First-principles data

compound	space group	expt.	theory	remark	result
monoclinic ZrO2	-	a = 5.145, b = 5.208 Å (monoclinic (baddeleyite), on the paper's own axes)	BEEF-vdW	-	lattice parameter a 5.198 Å; b 5.255 Å; c lattice constant 5.397 Å; unit-cell angle β 99.35 degrees
Ti5Ge3	P6_3/mcm, hexagonal	a = 7.556, c = 5.223 Å (polycrystal, powder XRD)	DFT (r2SCAN)	-	lattice parameter a 7.550 Å; c lattice constant 5.194 Å
C15 TmPt2	-	a = 7.556 Å (MgCu2 type (C15))	DFT-LDA	-	lattice parameter a 7.482 Å
cubic Laves phase LaRh2	-	a = 7.646 Å (C15, X-ray diffraction)	hybrid DFT (HSE06)	-	lattice parameter a 7.619 Å
Nb2SnC MAX phase	-	a = 3.247, c = 13.771 Å (293 K, powder X-ray diffraction)	OFR2	-	lattice parameter a 3.261 Å; c lattice constant 13.694 Å
HoAu2	I4/mmm, tetragonal	a = 3.675 Å (C11 type)	BEEF-vdW	-	lattice parameter a 3.755 Å; c lattice constant 9.137 Å
EuMnO3	Pnma, orthorhombic	a = 5.866, b = 7.448, c = 5.34 Å (diffraction, on the paper's own axes)	PBE+U	-	lattice parameter a 5.596 Å; b 7.759 Å; c lattice constant 5.464 Å
PrLuSe3	Cmcm, orthorhombic	a = 4.005, b = 12.996, c = 9.865 Å (single crystal, 193 K, single-crystal X-ray diffraction, on the paper's own axes)	vdW-DF3-opt2	-	lattice parameter a 4.018 Å; b 13.001 Å; c lattice constant 9.923 Å
Na3MoO4Cl	P4/nmm, tetragonal	a = 7.494, c = 5.341 Å (296 K, diffraction)	HSE06+D3	-	lattice parameter a 7.373 Å; c lattice constant 5.241 Å
rock-salt LaN	Fm-3m	a = 5.295 Å (NaCl type)	r2SCAN+D4	-	lattice parameter a 5.291 Å
Sm4GaSbS9	Aea2, orthorhombic	a = 13.64, b = 13.983, c = 14.166 Å (293 K, diffraction, on the paper's own axes)	rVV10	-	lattice parameter a 13.827 Å; b 14.187 Å; c lattice constant 14.373 Å
β-LiAl	Fd-3m	a = 6.37 Å (δ, cubic)	LAK	-	lattice parameter a 6.322 Å
Sc2Al	P6_3/mmc, hexagonal	a = 4.888, c = 6.166 Å (Ni2In type, powder, X-ray diffraction)	hybrid DFT (HSE06)	-	lattice parameter a 4.883 Å; c lattice constant 6.190 Å
phenacite (Be2SiO4)	-	a = 12.42, c = 8.24 Å (R-3)	HSEsol	-	lattice parameter a 12.395 Å; c lattice constant 8.190 Å
Cd4As2Br3	Pa-3, cubic	a = 12.625 Å (150 K, diffraction)	vdW-DF-cx	-	lattice parameter a 12.602 Å
filled skutterudite CeRu4Sb12	-	a = 9.266 Å (X-ray diffraction)	B3LYP	-	lattice parameter a 9.443 Å
Eu3Sb4S9	Pnma, orthorhombic	a = 16.495, b = 4.031, c = 23.843 Å (diffraction, on the paper's own axes)	B3LYP	it relaxed far from the starting structure	lattice parameter a 17.174 Å; b 4.035 Å; c lattice constant 25.114 Å
ilmenite NiTiO3	R-3	a = 5.044, c = 13.819 Å (ilmenite)	PBE+D3	D3 may have made this false	lattice parameter a 5.038 Å; c lattice constant 13.693 Å
delafossite LaCuO2	R-3m, rhombohedral	a = 3.833, c = 17.092 Å (delafossite)	PBE+D3	-	lattice parameter a 3.834 Å; c lattice constant 16.959 Å
BiO(IO3)	Pca2_1, orthorhombic	a = 5.658, b = 11.039, c = 5.748 Å (296 K, diffraction, on the paper's own axes)	revPBE+D3	-	lattice parameter a 5.656 Å; b 11.079 Å; c lattice constant 5.731 Å
BiCdO2Cl	P2_1/m, monoclinic	a = 7.588, b = 4.14, c = 6.059 Å (293 K, powder X-ray diffraction, on the paper's own axes)	PBE0	-	lattice parameter a 6.222 Å; b 4.168 Å; c lattice constant 7.585 Å; unit-cell angle β 98.40 degrees
MnGeAs2	I-42d, tetragonal	-	PBE+D3	-	lattice parameter a 5.747 Å; c lattice constant 10.925 Å
SrSeO4	P2_1/c, monoclinic	b = 7.34 Å (single crystal, single-crystal X-ray diffraction, on the paper's own axes)	DFT (r2SCAN)	-	lattice parameter a 6.871 Å; b 7.355 Å; c lattice constant 8.665 Å; unit-cell angle β 127.03 degrees
CeTe3	Cmcm, orthorhombic	b = 26.02 Å (single crystal, X-ray diffraction, on the paper's own axes)	DFT (r2SCAN)	-	lattice parameter a 4.418 Å; b 26.576 Å; c lattice constant 4.419 Å
L12 Cu3Au	-	a = 3.76 Å (Cu3Au type (L1_2))	r2SCAN0	-	lattice parameter a 3.743 Å
empressite (AgTe)	-	a = 20.1, b = 8.882, c = 4.614 Å (diffraction, on the paper's own axes)	rev-vdW-DF2	-	lattice parameter a 19.937 Å; b 8.953 Å; c lattice constant 4.684 Å
L12 FeNi3	Pm-3m, cubic	a = 3.55 Å (cP4)	r2SCAN+rVV10	-	lattice parameter a 3.502 Å
rocksalt SrSe	Fm-3m, cubic	a = 6.236 Å (powder, X-ray diffraction)	SCAN	-	lattice parameter a 6.242 Å
Fe2As	P4/nmm, tetragonal	a = 3.627, c = 5.973 Å (Cu2Sb type)	optB86b-vdW	-	lattice parameter a 3.591 Å; c lattice constant 5.815 Å
MnP-type IrSi	Pnma	a = 5.558, b = 3.211, c = 6.273 Å (diffraction, on the paper's own axes)	r2SCAN+D3	-	lattice parameter a 5.527 Å; b 3.223 Å; c lattice constant 6.256 Å
half-Heusler MnNiSb	-	a = 5.915 Å (MgAgAs type)	AM05	-	lattice parameter a 5.815 Å
BeAl6O10	P2_1/c, monoclinic	-	r2SCAN0	-	lattice parameter a 8.864 Å; b 13.726 Å; c lattice constant 9.489 Å; unit-cell angle β 90.03 degrees